r²SCAN run on Ti15Sb in P-6m2, no spin finished: density = 5.00 g/cm³, cohesive energy = 4.62 eV/atom, states at Fermi level = 1.182 per eV per atom
r²SCAN run on monoclinic Mn4FeGa in C2/m finished: energy of the cheapest swap of two unlike atoms = 0.13 eV
r²SCAN+rVV10 run on CuAu-ordered Ga2AsP in P-4m2 finished: shear modulus = 53 GPa, Young's modulus = 130 GPa
r²SCAN+rVV10 run on orthorhombic FeSb2 in Pnnm finished: volume = 20.7 Å³/atom [experimental value: volume 20.32 Å³/atom (diffraction)]